crystal & symmetry & case & theory & remark & result & expt. \\
\hline
ordered W$_{0.75}$Mo$_{0.25}$Se$_{2}$ & Pmm2, orthorhombic & (010) plane strained biaxially by -2% & CHGNet 0.3.0+D3(BJ) (machine-learned potential) & - & volume per atom 19.5 Å³/atom & - \\
S$_{4}$Se$_{4}$W$_{3}$Zr & P$\bar{6}$m2, hexagonal & (0001) plane strained biaxially by -1.2% & PBE+D3(BJ) & - & out-of-plane strain ε$_{⊥}$ for the (0001) orientation 0.542 % & - \\
YAlO3 & R32 & +1.2% uniaxial strain along [1-100] & DFT-r2SCAN & - & electron effective mass m* 0.55 m0 & - \\
Co$_{9}$TaTiW & P3m1, trigonal & +2.4% axial strain in the [0001] direction & PET-OMat-S (machine-learned potential) & - & strain-induced change in total energy 8.188 meV/atom; longitudinal stress in uniaxial tension (+) or compression (−) 8.977 GPa & - \\
O$_{6}$ScTi$_{2}$Y & P2$_{1}$/c, monoclinic & - & DFT-PBEsol & - & volume per atom 11.5 Å³/atom & - \\
15R-CSi & - & (0001) plane strained biaxially by -1.2% & DFT-PBEsol & - & out-of-plane strain ε$_{⊥}$ for the (0001) orientation 0.259 % & - \\
As$_{2}$Mo & C2/m, monoclinic & - & DFT-PBE & - & crystallographic density D$_{x}$ 7.902 g/cm3; average nearest-neighbor distance 2.565 angstrom; cell length a 9.149 angstrom; b 3.330 angstrom; length of lattice vector c 7.769 angstrom; β angle of the conventional unit cell 119.2 ° & a = 9.064, b = 3.295, c = 7.715 Å (on the paper's own axes) \\
CaGa$_{4}$O$_{7}$ & C2/c, monoclinic & (001) plane strained biaxially by -1% & PBE+D3 & - & theoretical minimum vertical band gap 2.551 eV & - \\
Cu$_{2}$Se$_{4}$SnZn & Pmm2, orthorhombic & - & DFT-PBE & - & theoretical VBM–CBM gap 0.00 eV & Cu2Se4SnZn (kesterite): band gap = 1.0 eV (direct) \\
ordered Si$_{0.5}$Ge$_{0.5}$ & R$\bar{3}$m, rhombohedral & +2% axial strain in the [11$\bar{2}$0] direction & DFT-PBE & - & strain-induced change in total energy 3.665 meV/atom; longitudinal stress in uniaxial tension (+) or compression (−) 2.626 GPa & - \\
CTe$_{2}$Zn & R3m, rhombohedral & lattice parameters set to HgCTe$_{2}$ values & DFT (LDA) & - & density of electronic states g(E) within roughly 0.2 eV on either side of the Fermi level 0.409 states/eV per atom; average band velocity magnitude at E$_{F}$ 5.177 10⁵ m/s & - \\
NaZn$_{2}$ & P6/mmm, hexagonal & under 16 GPa pressure & DFT-PBEsol & - & volume per atom 14.1 Å³/atom & - \\
Al$_{2}$MgS$_{4}$ & Fd$\bar{3}$m, cubic & - & SevenNet-0 (machine-learned potential) & - & incompressibility 78 GPa & - \\
α-Ge$_{3}$N$_{4}$ & - & (0001) plane strained biaxially by +1% & DFT (LDA) & doubtful & reciprocal of the direction-averaged inverse hole effective mass 1.351 m0 & - \\
S$_{2}$Zr & P$\bar{3}$m1, trigonal & - & DFT (LDA) & without LO-TO splitting & highest phonon wavenumber at q = 0 (without LO–TO splitting) 326 cm-1 & highest zone-centre phonon = 335 cm⁻¹ (Raman at room temperature) \\
BiKMg & P4/nmm, tetragonal & - & DFT-PBEsol & - & lowest optical phonon frequency at Γ (imaginary shown as negative) 54.42 cm-1 & - \\
Be12Pt & I4/mmm & +2.25% uniaxial strain along [001] & DFT-PBE & - & cell length a 7.228 angstrom; length of lattice vector c 4.279 angstrom; crystallographic density D$_{x}$ 4.505 g/cm3; average nearest-neighbor distance 2.166 angstrom; shortest bond length from Be to its first coordination sphere 2.107 angstrom; distance from Be to its farthest first-shell neighbor 2.644 angstrom & unstrained Be12Pt (I4/mmm): density = 4.521 g/cm³ (X-ray density); unstrained Be12Pt (ThMn12 type, I4/mmm): a = 7.237, c = 4.252 Å \\
AlCNW & P3m1, trigonal & - & DFT-r2SCAN & doubtful: it includes the strain energy of another functional's geometry & formation energy -0.35 eV/atom & - \\
Al$_{2}$BaHfO$_{6}$ & R32, rhombohedral & - & r2SCAN+D3(BJ)-ATM & - & volume per atom 10.7 Å³/atom & - \\
As$_{3}$BiCa$_{3}$P$_{2}$Zn$_{6}$ & P31m, trigonal & -0.8% axial strain in the [11$\bar{2}$0] direction & DFT-PBE & - & cell length a 7.292 angstrom; length of lattice vector c 7.099 angstrom; crystallographic density D$_{x}$ 5.148 g/cm3; average nearest-neighbor distance 2.592 angstrom; shortest bond length from Zn to its first coordination sphere 2.432 angstrom; distance from Zn to its farthest first-shell neighbor 2.941 angstrom & - \\
CsCl-type ZnLa & Pm-3m & - & DFT-r2SCAN & - & volume per atom 26.5 Å³/atom & volume = 26.37 Å³/atom (diffraction) \\
HfO$_{6}$Pb$_{2}$Sn & P4/mmm, tetragonal & - & mBJ & - & theoretical minimum vertical band gap 3.621 eV & - \\
Hf4PtSi3 & Pm & +4.5% biaxial strain in the (001) plane, other dimensions held & DFT-PBE & - & average nearest-neighbor distance 2.700 angstrom; shortest bond length from Hf to its first coordination sphere 2.810 angstrom; distance from Hf to its farthest first-shell neighbor 3.045 angstrom & - \\
AgGaTe2 & I-42d & - & DFT-PBEsol & - & G$_{VRH}$ 18.12 GPa; Young's modulus (Voigt–Reuss–Hill average) 48.41 GPa; c$_{11}$ 65.69 GPa; c$_{12}$ 41.67 GPa; c$_{13}$ 41.48 GPa & - \\
S1 Se1 Te2 Zn4 & Pm & at 1.5 GPa & DFT-PBE & - & volume per atom 24.8 Å³/atom & - \\
Cu2S & Pn-3m & - & DFT-r2SCAN & - & theoretical minimum vertical band gap 1.687 eV & Cu2S (γ (chalcocite), P21/c): smallest direct gap = 1.7 eV (film, 300 K, transmission and reflection) \\
Heusler InMgNi$_{2}$ & Fm$\bar{3}$m, cubic & +1.5% biaxial (001) strain at constant perpendicular cell length & MACE-MPA-0 (machine-learned potential) & - & strain-induced change in total energy 4.446 meV/atom; mean biaxial stress (tension positive) 3.075 GPa & - \\
O$_{6}$Pb$_{2}$SnZr & P4mm, tetragonal & under 7.5 GPa pressure & DFT-PBEsol & - & volume per atom 13.4 Å³/atom & - \\
Au$_{2}$Na & Fd$\bar{3}$m, cubic & - & LDA (VWN) & - & theoretical VBM–CBM gap 0.00 eV & - \\
ordered Si$_{0.5}$Ge$_{2.5}$N$_{4}$ & Pm, monoclinic & - & DFT-PBEsol & doubtful: it includes the strain energy of another functional's geometry & formation energy -0.42 eV/atom & - \\
CoFe$_{2}$Ni$_{3}$Pd$_{2}$ & C2/m, monoclinic & (010) plane strained biaxially by +0.8% & DFT-PBEsol & - & volume per atom 12.0 Å³/atom & - \\
RuSe2 & P63/mmc & - & PBE+D3(BJ) & - & crystallographic density D$_{x}$ 7.335 g/cm3; average nearest-neighbor distance 2.491 angstrom; cell length a 3.405 angstrom; length of lattice vector c 11.68 angstrom; shortest interatomic distance involving Ru 2.491 angstrom & RuSe2 (pyrite, Pa-3): density = 8.25 g/cm³ \\